Computed values

Formula	Symmetry	System	Theory	Remark	Result	observed
CuCo2Ni	I-4m2, tetragonal	-	HSE12	-	DOS near E_F (about ±0.2 eV) 0.145 states/eV per atom; electron spin polarization in an energy window around E_F 36.33 %; maximum local spin moment 2.141 μB	-
KAlSiO4	I-4, tetragonal	-	PET-MAD-S 1.6 (machine-learned potential)	-	V/N 15.3 A^3/atom	KAlSiO4 (P63): volume = 14.35 Å³/atom (diffraction)
Sr2FeAsO6	I4/m, tetragonal	spins ferromagnetic	LDA	-	net spin moment 0.50 μ_B/atom	-
Zr2TiCo2Si3	Cmc21	-1% biaxial strain in the (001) plane	HSE06	-	DOS near E_F (about ±0.4 eV) 0.500 states/eV per atom; total energy per atom referenced to zero strain 3.517 meV/atom; average in-plane normal stress (+ tensile, − compressive) -4.013 GPa	-
Ti4NiAg	P4/mmm, tetragonal	+2% biaxial strain in the (110) plane, other dimensions held	EAM (force field)	-	total energy per atom referenced to zero strain 9.186 meV/atom; average in-plane normal stress (+ tensile, − compressive) 4.216 GPa	-
TiMnCoGa	F-43m, cubic	-2.4% biaxial strain in the (001) plane	AM05	-	net spin moment 0.23 μ_B/atom	-
ordered Ga0.5Al0.5Bi	P6_3mc, hexagonal	-	rev-vdW-DF2	doubtful	DOS near E_F (about ±0.2 eV) 0.601 states/eV per atom	-
Ti4O5	I4/m, tetragonal	-	PBEsol	-	DOS near E_F (about ±0.2 eV) 0.435 states/eV per atom	-
Sr2Pb4O4BrCl3	P1, triclinic	-3% biaxial strain in the (001) plane, other dimensions held	r2SCAN+rVV10	-	reciprocal of the direction-averaged inverse hole effective mass 1.917 mₑ; total energy per atom referenced to zero strain 11.60 meV/atom; average in-plane normal stress (+ tensile, − compressive) -2.575 GPa	-
Ti4VC2N3	R3m	-	TM	-	computed band gap 0.00 eV	-
LiNbPt2	P4/mmm, tetragonal	-	PBEsol	-	V/N 14.2 A^3/atom	-
ordered Sn0.5Si4.5C	P3m1, trigonal	-	HSE06	-	DOS near E_F (about ±0.4 eV) 0.080 states/eV per atom	-
PdTe5	C2/m, monoclinic	-2% biaxial strain in the (001) plane	PBEsol+SOC	-	DOS near E_F (about ±0.2 eV) 0.237 states/eV per atom	-
Mg3Pt3Zn2	Immm, orthorhombic	-	LDA	doubtful: it includes the strain energy of another functional's geometry	formation energy -0.69 eV atom⁻¹	-
LaZnGe	P63/mmc	-	PBEsol	without LO-TO splitting	maximum zone-center phonon frequency (no LO-TO splitting) 246 1/cm	-
Ta3W3Ti2	Immm, orthorhombic	at 4 GPa	PBEsol	-	DOS near E_F (about ±0.2 eV) 1.064 states/eV per atom	-
LiRhSe2	P-3m1, trigonal	at 8 GPa	r2SCAN+rVV10	-	V/N 16.1 A^3/atom	-
Sr2RuFeO6	C2/m, monoclinic	+1% uniaxial strain along [100]	r²SCAN	-	V/N 12.2 A^3/atom	-
C16H11N3	P-1, triclinic	-	LDA	-	computed band gap 1.83 eV	-
La2O3	Pnma	-	r2SCANh	-	computed band gap 3.71 eV	La2O3 (P-3m1): band gap = 6.0 eV (approximate)
Au5Zn4Ge	P4/mmm, tetragonal	-	HSE06	-	computed band gap 0.00 eV	-
AgH2OCl	Pmma	+2% biaxial strain in the (001) plane	LDA	doubtful	reciprocal of the direction-averaged inverse hole effective mass 0.976 mₑ	-
Hf2S	P63/mmc	-2.4% uniaxial strain along [1-100], other dimensions held	PBEsol	doubtful	DOS near E_F (about ±0.2 eV) 0.474 states/eV per atom	-
Pb3S2Te	P63mc	-	r²SCAN	-	electron effective mass m* 1.18 mₑ	-
Cr2TaHfC4	P2/m, monoclinic	-	LDA	not the ground state; doubtful: it includes the strain energy of another functional's geometry	formation energy -0.24 eV atom⁻¹	-
Hf2IrPtCu2Al2	P-4m2, tetragonal	on the lattice of Ti2IrPtCu2Al2	r²SCAN	-	⟨d_NN⟩ 2.631 Å; average nearest-neighbor distance at the 8-coordinate Hf site 2.637 Å	-
Co5CuTi6	Cmmm, orthorhombic	+2% biaxial strain in the (100) plane, other dimensions held	PBEsol	-	net spin moment 0.25 μ_B/atom	-
Ta2Ru4NiRh	P4/mmm, tetragonal	-	PBEsol	-	computed band gap 0.00 eV	-
CO2	P4_2/mnm, tetragonal	at 2 GPa	rVV10	without LO-TO splitting	maximum zone-center phonon frequency (no LO-TO splitting) 2279 1/cm	CO2 (alpha-CO2 (cubic), Pa-3): highest zone-centre phonon = 2344 cm⁻¹ (film, 65 K, infrared transmission spectroscopy)
In3GaPAs3	Cm, monoclinic	+1% biaxial strain in the (001) plane	GW (G0W0@r2SCAN)	-	computed minimum direct band gap 0.492 eV	-
Mg5Zn	Amm2, orthorhombic	+3% biaxial strain in the (100) plane	r²SCAN	-	V/N 21.7 A^3/atom	-
Ta4MoSe10	R3m, rhombohedral	-	r2SCAN+rVV10	-	formation energy -0.89 eV atom⁻¹	-